monoclinic Al4S4TeSe (space group Cm, No. 8), (100) in-plane biaxial strain of -4.5%, no out-of-plane cell relaxation / HSE06+D3(BJ) (remark: without LO-TO splitting) / maximum zone-center phonon frequency (no LO-TO splitting) 561 cm^-1
tetragonal LaIr5Al2 intermetallic (space group I4/mmm, No. 139) / HSE06 (remark: without LO-TO splitting) / maximum zone-center phonon frequency (no LO-TO splitting) 374 cm^-1
monoclinic In2GaAlP4 (indium gallium aluminum phosphide) (space group Pm, No. 6) / LDA (remark: without LO-TO splitting) / maximum zone-center phonon frequency (no LO-TO splitting) 425 cm^-1
hexagonal Ca2PdAuP2 (calcium palladium gold phosphide) (space group P-6m2, No. 187) / MACE-MPA-0 (machine-learned potential) (remark: without LO-TO splitting) / maximum zone-center phonon frequency (no LO-TO splitting) 250 cm^-1
Cu3Au-type Pt3V / r²SCAN (remark: without LO-TO splitting) / maximum zone-center phonon frequency (no LO-TO splitting) 187 cm^-1
tetragonal KCuO (potassium copper oxide) (space group I4/mmm, No. 139), ε_biax = +3% in the (001) plane / PBEsol (remark: without LO-TO splitting) / maximum zone-center phonon frequency (no LO-TO splitting) 583 cm^-1
tetragonal LaTeI (space group P4/nmm, No. 129) / PET-OMAD-S (machine-learned potential) (remark: without LO-TO splitting) / maximum zone-center phonon frequency (no LO-TO splitting) 132 cm^-1
rhombohedral Ba2RbO6At (space group R-3, No. 148) / PET-MAD-S 1.6 (machine-learned potential) (remark: without LO-TO splitting) / maximum zone-center phonon frequency (no LO-TO splitting) 633 cm^-1
orthorhombic ScPtCu intermetallic (space group Cmcm, No. 63) / PBEsol (remark: without LO-TO splitting) / maximum zone-center phonon frequency (no LO-TO splitting) 258 cm^-1
monoclinic TeO2 (space group C2, No. 5), ε_biax = -3% in the (100) plane / r²SCAN (remark: without LO-TO splitting) / maximum zone-center phonon frequency (no LO-TO splitting) 799 cm^-1; vs experiment: unstrained TeO2 (P43212): highest zone-centre phonon = 786 cm⁻¹ (single crystal, 85 K, Raman scattering)
K6OTe2 (space group Fm-3m) / PBEsol (remark: without LO-TO splitting) / maximum zone-center phonon frequency (no LO-TO splitting) 331 cm^-1
rhombohedral MgHgS2 (magnesium mercury sulfide) (space group R-3m, No. 166) / PET-OMAD-S+D3(BJ) (machine-learned potential) (remark: without LO-TO splitting) / maximum zone-center phonon frequency (no LO-TO splitting) 391 cm^-1